formula	space group	case	functional	remark	result	experimental value
Sc2NbPt9	P4/mmm	Ir_Pt center (site 2 of 4), 1/18 substitution	r2SCAN	-	cell parameter a 3.976 Å; c lattice constant 11.90 Å; mean dopant–neighbour distance over the 12 closest atoms 2.790 Å; relative change in mean atomic volume -0.338 %	-
EuMoO4Cl	C2/m	-	PBEsol	-	cell parameter a 10.41 Å; b lattice parameter 7.381 Å; c lattice constant 6.878 Å	-
VIr3In2	P4/mmm	(101) face, 11.2 Å thin film	rMS-RPBEl	doubtful: it includes the strain energy of another functional's geometry	E_surf 1.89 J/m^2	-
Mg5Pt2	C2/c	(001) face, 7.5 Å thin film	PBEsol	-	E_surf 1.30 J/m^2	-
MgI2	P3m1	2D form, 1-layer	r²SCAN+D3(BJ)	-	calculated bandgap 4.29 eV	-
Co2HfSi2	I4/mmm	-	HISS	-	near-Fermi-level density of states (DOS, window half-width ≈ 0.4 eV) 0.257 states/eV per atom	-
W4STe7	Pm	Se substituting for Te (site 6 of 7), 1 in 14	r²SCAN+rVV10	-	cell parameter a 6.014 Å; b lattice parameter 3.473 Å; c lattice constant 14.09 Å; mean dopant–neighbour distance over the 3 closest atoms 2.549 Å; relative change in mean atomic volume -1.184 %	-
La3Ru2	R-3c	-	r²SCAN+SOC	-	near-Fermi-level density of states (DOS, window half-width ≈ 0.4 eV) 0.602 states/eV per atom	-
Mg3HfMn2N6	C2/m	-	r2SCAN	not the ground state	direction-averaged hole mass mh (harmonic mean) 0.854 m₀; Voigt–Reuss–Hill shear modulus 157.6 GPa; VRH Young's modulus 377.7 GPa; largest local spin magnetic moment μ_spin 2.938 μ_B; Poisson's ratio (Voigt–Reuss–Hill average) 0.199; polycrystalline P-wave velocity 8.161 km/s	-
A15 V3Pd	Pm-3n	Fe_Pd center, dopant: Fe, 25%	PBEsol	-	near-Fermi-level density of states (DOS, window half-width ≈ 0.4 eV) 1.160 states/eV per atom	-
Be3ZnSe4	P-43m	I_Se center, 1/32 substitution	HSE06	-	calculated largest Eg near the Fermi energy 3.290 eV; calculated ε(lowest unoccupied) − ε(highest occupied) 0.000 eV	-
Ba4SbTe2Br	I4/mmm	-	PBEsol	-	Debye temperature derived from elastic moduli 172.0 K	-
ErAu2In	Fm-3m	-	PBEsol	-	average volume per atom 20.4 Å³ per atom	volume = 20.21 Å³/atom (diffraction)
CsKIn2F6	R3	-	vdW-DF	-	average volume per atom 21.5 Å³ per atom	-
Ba2VS4	P21/m	-	r2SCAN	-	cell parameter a 6.852 Å; b lattice parameter 6.689 Å; c lattice constant 8.976 Å	-
SrCaRh2Ge2	P4mm	-	HSE06	-	near-Fermi-level density of states (DOS, window half-width ≈ 0.4 eV) 0.418 states/eV per atom	-
YNi2CuGa4	R-3m	(11-20) surface, 8.1 Å film	vdW-DF2	-	calculated bandgap 0.00 eV	-
HfTaN	P4/nmm	-	r²SCAN+D3(BJ)+SOC	-	near-Fermi-level density of states (DOS, window half-width ≈ 0.2 eV) 0.444 states/eV per atom	-
CdHg2SeTe2	Cmc21	-	HSE06	-	calculated bandgap 0.46 eV	-
Cu3Au-type PtNi3	-	Re_Pt center, 1/8 substitution	PET-OMat-S (machine-learned potential)	-	substitutional energy 0.45 eV	-
Au4GeSb3	Pm-3m	V_Au^0 center (next to 6 Sb), 32-atom supercell, referenced to the pure elements	HSE06	doubtful: it includes the strain energy of another functional's geometry	E_f 0.37 eV	-
MnSeTe	P3m1	2D form, 2-layer-thick film	LDA	-	energy of cleavage 0.30 J/m^2	-
CaAuZn3	I4mm	-	r²SCAN+SOC	-	near-Fermi-level density of states (DOS, window half-width ≈ 0.2 eV) 0.438 states/eV per atom	-
Zn2Ga3Al3	Immm	-	r2SCAN	-	calculated bandgap 0.00 eV	-